At the PBEsol level, orthorhombic Co₂NiCuAl₄ (space group Pmm2) shows a compression modulus of 172 GPa. At the evGW0@PBEsol level, tetragonal BaCdAsF (space group P4/nmm) (-1.5% uniaxial strain along [001]) shows a theoretical lowest direct bandgap of 1.559 eV. At the r²SCAN level, rhombohedral AuRhO₂ (space group R3̄m) (remark: doubtful: two programs disagree under PBEsol) shows a median energy of optical transitions of 3.487 eV. According to PET-MAD-S 1.6 (machine-learned potential), wurtzite GeC (space group P63mc) has an energy relative to the R3m phase of 12.94 meV per atom. According to LDA, Hf2Ir3Ni4 (space group C2/m) (remark: doubtful: it includes the strain energy of another functional's geometry) has a formation enthalpy of -0.4 eV per atom. At the vdW-DF2 level, trigonal AgSnSb (space group P3m1) shows a formation enthalpy of 0.1 eV per atom. At the MACE-MPA-0+D3(BJ) (machine-learned potential) level, ScTaO4 (space group P1) shows a compression modulus of 168 GPa. At the HSE03 level, monoclinic Co₂Pt₂Cu₃ (space group C2/m) (+1.5% biaxial strain in the (001) plane) shows a D(E) averaged from about 0.2 eV below to about 0.2 eV above EF of 0.327 states/eV per atom, a spin polarisation of the electronic states near the Fermi level of -28.19 % and a highest spin moment of any atom of 2.341 Bohr magnetons. According to optB88-vdW, GeGa4STe6 (space group P-3m1) has a theoretical bandgap of 0.0 eV. According to LDA, tetragonal RhPdNi₂Ge₂ (space group P4mm) has a D(E) averaged from about 0.2 eV below to about 0.2 eV above EF of 0.399 states/eV per atom. According to PBEsol, monoclinic CrAu₅ (space group C2/m) (-1% uniaxial strain along [001]) has a maximum first-shell Au–neighbour separation r_max of 2.907 Å and an average Poisson strain of 0.373 %. At the PET-MAD-S 1.6 (machine-learned potential) level, tetragonal CuIn₅ (space group P4/mmm) (-4.5% biaxial strain in the (100) plane, other dimensions held) shows an energy difference ΔE with respect to the unstrained lattice of 31.11 meV per atom and a half-trace of the in-plane stress tensor (compression negative) of -5.639 GPa. At the r²SCAN level, orthorhombic V₂MoO₈ (space group Cmm2) (-0.75% uniaxial strain along [100]) shows an atomic volume of 13 A^3/atom. As measured, unstrained V2MoO8 (Cmm2) has a volume of 13.18 Å³/atom (diffraction). According to HSE06, tetragonal TaPt₆Sn (space group P4/mmm) (on the lattice of TaPt6Ga) has a compression modulus of 307 GPa. At the PET-OMat-S (machine-learned potential) level, tetragonal Cr₂AgCu (space group P4/mmm) shows a Voigt–Reuss–Hill shear modulus of 62.44 GPa, a Hill Young's modulus EH of 167.3 GPa, a max. Γ phonon freq. (computed cell) of 279.3 1/cm and a Hill-averaged Poisson ratio of 0.340. According to r²SCAN, Sr2CoPd3Al4 (space group P-4m2) (remark: doubtful) has a formation enthalpy of -0.6 eV per atom. According to PBEsol+SOC, Na2LiFeH6 (space group P-3m1) (spins up-up-down) has a net magnetization of 0.0 μB/atom. At the HSE06 level, cubic Pt₇Al (space group Fm3̄m) (at 6 GPa) (remark: doubtful) shows a D(E) averaged from about 0.2 eV below to about 0.2 eV above EF of 0.842 states/eV per atom. At the HSE06 level, α-WO₃ (space group P4/nmm) shows a theoretical bandgap of 1.7 eV. In the lab, WO3 (monoclinic, P21/c) shows a band gap of 2.8 eV. At the PET-OMAD-S+D3(BJ) (machine-learned potential) level, orthorhombic LuInS₃ (space group Cmc2₁) (remark: without LO-TO splitting) shows an ω_max(Γ) of 355 1/cm. According to r²SCAN, tetragonal Pb₅Bi₂OSe (space group P4/mmm) has a mass density of 9.501 g/cc, an avg. NN distance rNN of 2.850 Å, a lattice parameter along the a axis of 4.856 Å, a cell length c of 11.48 Å and an average Pb-site bond length (first coordination sphere) of 2.963 Å. At the RPA@r²SCAN level, tetragonal HgTaNi₂ (space group P4/mmm) shows a formation enthalpy of -0.1 eV per atom. At the GAM level, La4NiPdN4 (space group Cmmm) shows a D(E) averaged from about 0.2 eV below to about 0.2 eV above EF of 0.204 states/eV per atom. According to HSE06, rhombohedral CaNi₄O₈ (space group R3̄m) (remark: doubtful: it includes the strain energy of another functional's geometry) has a formation enthalpy of -1.3 eV per atom.